{"formula": "LuScTe2BrCl", "sg": "Pmm2", "case": "-1.5% biaxial strain in the (001) plane", "xc": "DFT (LDA)", "strain energy per atom [meV atom⁻¹]": 5.072, "mean in-plane stress σ∥ (positive = tensile) [GPa]": -1.746}
{"formula": "wurtzite GaSb", "sg": "P63mc", "xc": "HISS", "theoretical minimum direct band gap [eV]": 0.923, "measured": "GaSb (P63mc): band gap 0.84 eV (nanostructure, monochromated valence EELS onset)"}
{"formula": "Ba2Sb2O2Te3", "sg": "C2/m", "xc": "r2SCAN+D3(BJ)", "remark": "doubtful", "mean high-frequency relative permittivity": 12.20, "orientationally averaged refractive index in the long-wavelength limit": 3.494}
{"formula": "NaTlS5", "sg": "Cm", "xc": "DFT-HSE06", "theoretical bandgap energy [eV]": 2.26}